Calculated properties

## SmBi3S6 in P2_1/m
r2SCAN+rVV10 results
V/N: 25.4 A^3/atom

## SnSe in I4mm
r2SCAN+rVV10 results
total magnetic moment per atom: 0.00 μ_B/atom

## Y4C7 in P2_1/c
r2SCAN results
phonon mean free path at 50% cumulative lattice thermal conductivity at 300 K (BTE, r2SCAN): 41.6 nm
Γ_4ph/Γ_total of heat-carrying phonons at 300 K (r2SCAN, BTE): 6.0 %

## Ta3W2Mo4 in P-3m1
Ziman's formula (on r2SCAN's electron-phonon coupling, with PBEsol's spin-orbit correction) results
phonon-limited temperature coefficient of resistivity α (300 K): 0.374 % per K

## Hg3TiS2F6 in P-3m1, (01-11) facet
r2SCAN+U+rVV10 results
remark: perhaps lowered by a distortion
surface energy per unit area: 0.53 J/m2

## Ba2LaSbO6 in R-3
r2SCAN results
enthalpy of formation: -2.86 eV/atom

## Sn2Te5 in C2/m, temperature: 300
Boltzmann equation in r2SCAN results
mean relative phonon linewidth at 300 K (r2SCAN): 4.4 %
relative coherence contribution to the lattice thermal conductivity at 300 K (BTE, r2SCAN): 17.78 %

## CsCl-type TiCo, (110) facet
r2SCAN results
electron work function: 4.18 eV

## BaGe3O4 in P-62c
HSE06 results
calculated min. direct gap: 3.09 eV
calculated Eg (with SOC): 3.08 eV
ρ: 5.11 g/cm³
signed distance to the hull of all other phases (positive above): 137 meV/atom

## Ni2CoSe4 in Cm, (20-1) surface
r2SCAN+rVV10 results
surface energy per unit area: 0.55 J/m2

## InSn2S4 in R-3m, (0001) surface
r2SCAN+rVV10 results
electron work function: 5.56 eV

## MgV13O18 in P1
r2SCAN+U results
V/N: 10.8 A^3/atom

## Sc3Be2Si4 in C2/m
anisotropic Eliashberg theory in r2SCAN results
anisotropic Migdal–Eliashberg critical temperature Tc (r²SCAN, SOC-corrected where applicable): 0.0 K

## Pt3Cu4Zn in Immm
r2SCAN results
shear modulus G: 59 GPa
elastic modulus (E): 161 GPa

## hexagonal gallium(III) sulfide
r2SCANh results
calculated bandgap: 2.98 eV
measured: Ga2S3 (Cc): band gap 3.2 eV

## TiAsTe in Immm, (011) facet
r2SCAN results
surface energy per unit area: 0.35 J/m2

## Li4SrGa in Pmma
r2SCAN results
V/N: 24.1 A^3/atom

## Ag2MgSiTe4 in I-4
r2SCAN+rVV10 results
shear modulus G: 14 GPa
elastic modulus (E): 37 GPa

## Ta12MoO33 in C2
HSE06 results
calculated min. direct gap: 4.17 eV
calculated Eg (with SOC): 3.80 eV
ρ: 7.32 g/cm³
signed distance to the hull of all other phases (positive above): -19 meV/atom

## Sc6MoO12 in R-3, (0001) facet
r2SCAN results
surface energy per unit area: 0.83 J/m2

## Ba5Pt2Au2 in Cmce
r2SCAN results
enthalpy of formation: -0.78 eV/atom

## AgGaSeS in Cc
AMSET without the carriers' screening of phonons (r2SCAN's bands fitted to HSE06's, with spin-orbit coupling) results
μn at 600 K from AMSET: 130 cm² V⁻¹ s⁻¹
n-type PF_max at 600 K calculated with AMSET: 4.7 μW/(cm K²)
AMSET-predicted Seebeck coefficient α at 600 K for 10¹⁹ cm⁻³ electron doping: -170 uV/K
peak n-type ZT at 600 K with an assumed lattice thermal conductivity: 0.23
electron mobility μe at 600 K along the second-highest-mobility axis (AMSET): 125 cm² V⁻¹ s⁻¹
1/τ_POP (electrons, pure crystal, 600 K): 71.7 per ps

## MgRhBi in Pnma
r2SCAN+rVV10 results
V/N: 20.8 A^3/atom

## ordered Mg0.2Zn0.8S in P3m1
Boltzmann equation in r2SCAN+rVV10 results
κph anisotropy ratio (max/min, 300 K, r2SCAN-BTE): 1.89
smallest eigenvalue of the κL tensor at 300 K (r2SCAN-BTE): 12.68 W/mK
average phonon linewidth-to-frequency ratio at 300 K from the Boltzmann transport equation with r2SCAN: 1.54 %
lattice thermal conductivity (κxx + κyy + κzz)/3 at 300 K (r2SCAN, BTE): 20.17 W/mK

## 2H-tungsten diselenide in P6_3/mmc
r2SCAN+D4 results
shear modulus G: 36 GPa
elastic modulus (E): 87 GPa
measured: WSe2 (P63/mmc): Young's modulus 258.6 GPa (monolayer)

## Mg14AgIn in P3m1
r2SCAN results
total magnetic moment per atom: 0.00 μ_B/atom

## Bi4O4Se3 in Amm2
HSE06 results
calculated bandgap: 1.27 eV

## Nb13In3 in Amm2
r2SCAN results
300 K resistivity of 8-nm-wide square nanowires from r2SCAN, corrected for spin-orbit interaction where applicable: 81.0 μΩ cm
τ_Drude (300 K, r2SCAN, SOC-corrected where applicable): 5.2 fs
phonon-limited resistivity at 77 K from the Ziman formula (r2SCAN, including any spin-orbit correction): 14.31 μΩ cm
ωp (r2SCAN + SOC correction, if any): 3.32 eV
phonon-limited temperature coefficient of resistivity α (300 K): 0.357 % per K
resistivity anisotropy ρ_max/ρ_min (r2SCAN, with any spin-orbit correction): 1.53

## Sc3SbTe2 in P-3m1
r2SCAN+rVV10 results
shear modulus G: 38 GPa
elastic modulus (E): 96 GPa

## monoclinic Nb12O29
HSE06 results
V/N: 13.9 A^3/atom
measured: volume 13.96 Å³/atom (diffraction)

## Li2VF6 in P4_2/mnm
r2SCAN+U results
bulk modulus B0: 57 GPa

## Ca2BiScO6 in P2_1/c
HSE06 results
HSE06 lattice thermal conductivity along the most conductive direction at 300 K: 4.44 W/mK